First-principles data

With DFT-PBEsol, we obtain for I1 In1 Li1 P1 in R3m, no. 160 a formation energy of -0.58 eV/atom. Calculations on Hf1 O2 in P4$_{2}$/nmc, no. 137 with GW (G0W0 from PBE) yield a theoretical band gap of 6.12 eV. When Hf1 O2 (phase not stated) is measured, the band gap is 6.0 eV. Calculations on Sb1 Se3 Sr1 in R$\bar{3}$, no. 148 with PBE+D3(BJ) yield a formation energy of -0.77 eV/atom. With DFT-PBEsol, we obtain for Al1 Ga3 In1 Sb5 in Pm, no. 6 (+3% axial strain along [001] at fixed cross-section) (remark: doubtful: the gap is so narrow that the bands may be crossed or inverted) a theoretical smallest direct gap of 0.056 eV. With vdW-DF-cx, we obtain for Cl1 N1 Zr1 in R$\bar{3}$m, no. 166 (at 1.5 GPa) a volume of 16.6 Å³/atom. When Cl1 N1 Zr1 (R-3m) at ambient pressure is measured, the volume is 17.29 Å³/atom (diffraction). Calculations on Ge1 Pt2 Si1 in P2$_{1}$/m, no. 11 with DFT-PBE yield a density of states within about 0.2 eV of the Fermi level of 0.269 states/eV per atom. With DFT-PBEsol, we obtain for C8 Ta7 Zr1 in I4/mmm, no. 139 (biaxial ε$_{∥}$ = +1.2%, (001) plane) a lattice constant a of 4.526 Å, a lattice constant c of 17.77 Å, a density of 13.27 g/cm³, a mean distance to the nearest neighbour of 2.212 Å, a shortest distance from Ta to its first shell of neighbours of 2.192 Å and a longest distance from Ta to its first shell of neighbours of 2.263 Å. Calculations on Pb1 Si1 Sn2 in P2$_{1}$/m, no. 11 (cell parameters taken from Sn$_{2}$GeSi) with DFT-r2SCAN yield a theoretical band gap of 0.00 eV. Calculations on Pb3Nb2O8 in C2 with DFT-PBE yield a hole mass (harmonic mean over directions) of 1.200 m_e. Calculations on Cd2 S1 Te1 in P3m1, no. 156 (biaxial ε$_{∥}$ = +1%, (0001) plane) with DFT-PBEsol yield a lowest optical phonon at the zone centre (negative if imaginary) of 32.06 cm⁻¹. With DFT-PBEsol, we obtain for Au6 Lu1 Y1 in R$\bar{3}$m, no. 166 a volume of 19.2 Å³/atom. With DFT-PBEsol, we obtain for cubic SrTiO$_{3}$ (at 3 GPa) (remark: doubtful) a hole mass (harmonic mean over directions) of 1.100 m_e. With DFT (LDA), we obtain for a sheet of SnS (on the lattice of SnSe) (remark: without LO-TO splitting) a highest zone-center phonon frequency of 308 cm-1. Calculations on RuCoNiSi6 in I4mm with PET-OMat-S (machine-learned potential) yield an elastic constant C44 of 65.79 GPa, a Poisson's ratio (Hill average) of 0.362, a longitudinal speed of sound in a polycrystal of 6.366 km/s, a transverse speed of sound in a polycrystal of 2.961 km/s and an elastic Debye temperature of 413.9 K. With MACE-MPA-0+D3(BJ) (machine-learned potential), we obtain for ringwoodite (Mg$_{2}$SiO$_{4}$) (-2.4% [110] uniaxial strain) an energy relative to the unstrained cell of 5.285 meV/atom and a uniaxial stress, positive in tension of -7.547 GPa. Calculations on Pb2HfZrO6 in P4/mmm with DFT-PBE yield a lattice constant a of 4.169 Å, a lattice constant c of 8.342 Å, a density of 8.932 g/cm³ and a mean distance to the nearest neighbour of 2.252 Å.